N12-SX predicts that Hf2VSe4Te2 [P3m1] has a calculated electronic band gap of 0.0 eV.

PBE0 predicts that cadmium manganese selenide (CdMnSe$_{2}$) [Pmm2, orthorhombic] (remark: not the ground state) has a maximum local spin moment of 4.607 μB.

DD-RSH-CAM+SOC predicts that AlSbO4 [P2/c] (on the lattice of AlVO4) has a calculated electronic band gap of 7.2 eV.

HSE06 gives Rb$_{3}$K$_{3}$TeS$_{2}$Se$_{3}$ [R3, rhombohedral] (+0.75% uniaxial strain along [1-100]) a mean transverse normal strain of -0.232 %.

r2SCAN+D3(BJ) predicts that NiNO$_{2}$F$_{6}$ [Cmmm, orthorhombic] (at 1.5 GPa) has a volume per atom of 11 Å3/atom.

r2SCAN+D3(BJ) predicts that vanadium selenide (V$_{2}$Se) [P4/nmm, tetragonal] has a N(E) within ~0.2 eV of E$_{F}$ of 0.736 states/eV per atom.

In the lab, MgAgSb (I-4c2) shows a volume of 22.27 Å³/atom (diffraction). WC predicts that MgAgSb [F-43m] has a volume per atom of 23 Å3/atom.

In experiments on BaFeO3 (R3m), the volume is 13.08 Å³/atom (293 K, diffraction). r2SCAN+rVV10 predicts that cubic BaFeO$_{3}$ [Pm$\bar{3}$m, cubic] has a volume per atom of 12 Å3/atom.

optPBE-vdW gives Mg2PbI6 [C2/m] (remark: without LO-TO splitting) a highest Γ-point phonon frequency of 223 cm-1.

DD-RSH-CAM+SOC gives orthorhombic Bi$_{2}$SiO$_{5}$ [Cmc2$_{1}$, orthorhombic] a calculated electronic band gap of 4.7 eV.

GFN1-xTB (tight binding) predicts that Al$_{2}$Ga$_{2}$SbAs$_{3}$ [Pmm2, orthorhombic] (+1.5% biaxial strain in the (001) plane, other dimensions held) (remark: without LO-TO splitting) has a highest Γ-point phonon frequency of 340 cm-1.

r2SCAN predicts that half-Heusler ScPdSb (+0.5% biaxial strain in the (001) plane) has an E$_{strain}$ of 0.507 meV per atom and a mean in-plane stress σ$_{∥}$ (positive = tensile) of 0.792 GPa.

LDA predicts that zirconium tantalum carbide (ZrTa$_{2}$C) [Cmmm, orthorhombic] has a calculated electronic band gap of 0.0 eV.

r2SCAN predicts that potassium gallium fluoride (KGaF$_{4}$) [P4/mmm, tetragonal] has a CBM effective mass of 0.53 m_e.

r2SCAN+SOC gives the Nb-Mo-Ag-Al compound Nb$_{3}$Mo$_{3}$AgAl [R3, rhombohedral] a volume per atom of 17 Å3/atom.

TPSS gives the V-Mo-Ru compound V$_{3}$Mo$_{2}$Ru [P4/mmm, tetragonal] a volume per atom of 14 Å3/atom.

HSE06 gives Pb$_{2}$Sn$_{2}$Se$_{3}$Te [Pmmm, orthorhombic] a volume per atom of 30 Å3/atom.

rev-vdW-DF2 predicts that SrPtPb3 [I4mm] (at 5 GPa) has a volume per atom of 28 Å3/atom.

PBEsol gives PdO$_{2}$F [C222$_{1}$, orthorhombic] a lowest ω$_{opt}$(Γ) (< 0 if imaginary) of 117.2 cm-1.

optB88-vdW predicts that Zr4PdPt [P4/mmm] has a volume per atom of 20 Å3/atom.

HSE06 gives cesium tin chloride (CsSnCl$_{3}$) [I4/mcm, tetragonal] (on the lattice of CsSnBr3) an average nearest-neighbor distance ⟨d$_{NN}$⟩ of 3.136 Å and a mean distance between the chlorine site and the 2 closest atoms of 2.923 Å.

r2SCAN gives silver mercury indium sulfide (AgHg$_{2}$InS$_{4}$) [I$\bar{4}$2m, tetragonal] (+2% uniaxial strain along [001]) an E$_{strain}$ of 0.762 meV per atom and a uniaxial stress (tension positive) of 0.488 GPa.

Measurements on SiO2 (P42/mnm) find a highest zone-centre phonon of 966.2 cm⁻¹ (Raman). non-SCC DFTB (tight binding) gives pyrite-type SiO$_{2}$ (remark: without LO-TO splitting) a highest Γ-point phonon frequency of 893 cm-1.

PET-MAD-S 1.6 (machine-learned potential) predicts that gallium aluminum nitride (GaAl$_{3}$N$_{4}$) [P$\bar{4}$3m, cubic] has a directionally averaged lattice thermal conductivity κ$_{L}$ at 300 K of 116.2 W/m·K and an average κ$_{L}$ at 300 K (isotopically pure) of 122.2 W/m·K.